First-principles data

SevenNet-l3i5+D3(BJ) (machine-learned potential) predicts that InGaS3 (Cmc2_1, #36) (biaxially strained by +1.2% in the (010) plane) has a V/N of 22.5 Å³ per atom.
r2SCAN predicts that W2Mo4AlGa (P1) has a V/N of 15.2 Å³ per atom.
SevenNet-0 (machine-learned potential) predicts that V5W2Cr (I4/mmm, #139) (under an applied pressure of 3 GPa) has a V/N of 13.5 Å³ per atom.
PET-OMAD-S (machine-learned potential) predicts that B2Al5P7 (R3m, #160) has a V/N of 17.9 Å³ per atom.
rev-vdW-DF2 gives ZrNbSe4 (P2/m) (-1.5% uniaxial strain along [001]) a V/N of 22.9 Å³ per atom.
PBEsol predicts that HfTaMn2 (Fm-3m, #225) has a V/N of 14.4 Å³ per atom.
optB86b-vdW predicts that nickel monosilicide (Pmmn, #59) has a V/N of 11.6 Å³ per atom. In the lab, NiSi (Pnma) shows a volume of 12.15 Å³/atom (diffraction).
PBEsol gives scheelite-type scandium vanadate (-0.8% [110] uniaxial strain) a V/N of 10.3 Å³ per atom. Experiment gives unstrained ScVO4 (I41/amd) a volume of 11.72 Å³/atom (diffraction).